Computed values

Calculations on Ca3AsClBr2 [P4/mmm] with TM yield a volume per atom of 28.3 A^3/atom.
Calculations on ZnCdSSe [P3m1] with PET-MAD-S 1.6 (machine-learned potential) yield a volume per atom of 24.0 A^3/atom.
Calculations on Hg4Zn2Se5Te [P3m1] with GGA-PBEsol yield a volume per atom of 27.5 A^3/atom.
With r2SCAN+SOC, we obtain for Cu2Ti3 [I4/mmm] a volume per atom of 14.7 A^3/atom.
Calculations on CoB2O4 (cobalt metaborate) [C2/c] with MS-B86bl (remark: not the ground state) yield a volume per atom of 7.9 A^3/atom.
Calculations on FeNbTa [Imma] with vdW-DF-cx yield a volume per atom of 15.4 A^3/atom.
With SOGGA, we obtain for Al5AsSb4 [Cm] a volume per atom of 27.7 A^3/atom.
Calculations on Zn2Pb2CdSe5 [R3m] with SevenNet-l3i5 (machine-learned potential) yield a volume per atom of 30.6 A^3/atom.
Calculations on MgSiSe3 [R-3] with DFT-LDA yield a volume per atom of 20.8 A^3/atom.
With r2SCAN-L, we obtain for Ag2Pd2MgBa [P-3m1] a volume per atom of 23.2 A^3/atom.
With PET-OMat-S+D3(BJ) (machine-learned potential), we obtain for Nd2O3 (neodymium oxide) [C2/m] a volume per atom of 15.3 A^3/atom. In the lab, Nd2O3 (P321) shows a volume of 15.35 Å³/atom (diffraction).
With rev-vdW-DF2, we obtain for WZrS2Te2 [P3m1] a volume per atom of 24.0 A^3/atom.